- BaCaCu4Si4 (Cmmm): DFT-r2SCAN volume per atom 17.5 Å³/atom
- Cd₂Si₂PSbAs₂ (C2, no. 5), uniaxial strain ∥ [010]: +2%: PET-MAD-S 1.6 (machine-learned potential) volume per atom 24.8 Å³/atom
- Mg4ZnO5 (I4/mmm), at 3 GPa: DFT-r2SCAN volume per atom 9.2 Å³/atom
- CdZn4Se5 (R3m): vdW-DF2 volume per atom 27.2 Å³/atom
- Zn₂SrCs₂S₄ (C2/m, no. 12): DFT-r2SCAN volume per atom 28.2 Å³/atom
- InAgZr₂ (Cmmm, no. 65): r²SCAN+rVV10 volume per atom 20.5 Å³/atom
- scandium sesquitelluride (R3̄c, no. 167): DFT-PBEsol volume per atom 29.2 Å³/atom [measured: Sc2Te3 (Fddd): volume = 29.41 Å³/atom (298 K, diffraction)]
- GaCd₂NaSe₂S₂ (Fmm2, no. 42): PET-MAD-S 1.6 (machine-learned potential) volume per atom 25.8 Å³/atom
- orthorhombic silicon(IV) sulfide (Ibam, no. 72): PET-OMat-S+D3(BJ) (machine-learned potential) volume per atom 23.8 Å³/atom [measured: volume = 24.96 Å³/atom (diffraction)]
- KZnSb (F-43m): DFT (LDA) volume per atom 25.9 Å³/atom [measured: KZnSb (P63/mmc): volume = 31.24 Å³/atom (diffraction)]
- In2GaB6 (R-3m): r²SCAN+rVV10 volume per atom 10.9 Å³/atom
- AlBiF₆ (R3̄, no. 148): SevenNet-l3i5 (machine-learned potential) volume per atom 15.4 Å³/atom